DFT results

crystal  symmetry  case  method  remark  result  measured
rock-salt SrS  Fm-3m  neutral hydrogen in an interstitial position (H_i), 32-atom cell  GW (G₀W₀@r2SCAN)  doubtful  theoretical max. energy gap near E_F 1.923 eV  undoped SrS (Fm-3m): band gap 4.1 eV
MgCaGe  P4/nmm  arsenic on the germanium site (As_Ge), 1 in 8  GGA-PBEsol  -  substitution energy -0.58 eV  -
Fe2Co2Ni  R3m  (11-20) surface, 7.4 Å film  AM05  -  work function Φ 3.70 eV  -
AgAuMg2Ba  I4mm  potassium on the barium site (K_Ba), 1 in 5  r2SCAN+SOC  -  DOS near E_F (about ±0.4 eV) 0.475 states/eV per atom  -